According to DFT (PBEsol), tetragonal NiAgCu2 (P4/mmm) (remark: without LO-TO splitting) has a highest Γ-point phonon frequency of 247 1/cm.
According to DFT (PBEsol), trigonal TaWMoP3 (P3m1) (remark: without LO-TO splitting) has a highest Γ-point phonon frequency of 437 1/cm.
At the GFN1-xTB (tight binding) level, omega-phase Ti (remark: without LO-TO splitting) shows a highest Γ-point phonon frequency of 279 1/cm.
According to DFT (PBEsol), trigonal GaBNP (P3m1) (remark: without LO-TO splitting) has a highest Γ-point phonon frequency of 884 1/cm.
According to DFT (PBEsol), hexagonal Au2AgSn (P-6m2) (remark: without LO-TO splitting) has a highest Γ-point phonon frequency of 166 1/cm.
According to PET-OMAD-S (machine-learned potential), rhombohedral ordered Si0.5Sn0.5 (R-3m) (remark: without LO-TO splitting) has a highest Γ-point phonon frequency of 403 1/cm.
At the PET-OMat-S (machine-learned potential) level, trigonal Pd2CuIn (P3m1) (remark: without LO-TO splitting) shows a highest Γ-point phonon frequency of 217 1/cm.
At the DFT (PBEsol) level, Ta2WIr (P4/mmm) (remark: without LO-TO splitting) shows a highest Γ-point phonon frequency of 188 1/cm.
According to DFT (PBEsol), B2 RuZr (remark: without LO-TO splitting) has a highest Γ-point phonon frequency of 192 1/cm.
According to DFT (PBEsol), cubic Rb2PbCl6 (Fm-3m) (remark: without LO-TO splitting) has a highest Γ-point phonon frequency of 271 1/cm.
According to DFT (PBEsol), fluorite-type PtGa2 (remark: without LO-TO splitting) has a highest Γ-point phonon frequency of 171 1/cm.
At the DFT (PBEsol) level, L12 Ag3Mg (remark: without LO-TO splitting) shows a highest Γ-point phonon frequency of 227 1/cm.
At the DFT-LDA level, α-GeTe (+3% (11-20) biaxial strain) (remark: without LO-TO splitting) shows a highest Γ-point phonon frequency of 134 1/cm. As measured, unstrained GeTe (rhombohedral ferroelectric, R3m) has a highest zone-centre phonon of 127 cm⁻¹ (Raman scattering).
According to PET-OMat-S (machine-learned potential), w-AlN (remark: without LO-TO splitting) has a highest Γ-point phonon frequency of 704 1/cm. As measured, AlN (F-43m) has a highest zone-centre phonon of 646 cm⁻¹ (film, infrared spectroscopic ellipsometry).
According to DFT-LDA, galena (PbS) (Fm-3m) (at 1 GPa) (remark: without LO-TO splitting) has a highest Γ-point phonon frequency of 90 1/cm. In experiments on PbS (Fm-3m) at ambient pressure, the highest zone-centre phonon is 65 cm⁻¹ (at 300 K).
At the DFT (PBEsol) level, hexagonal Zr2RuSi (P63/mmc) (remark: without LO-TO splitting) shows a highest Γ-point phonon frequency of 393 1/cm.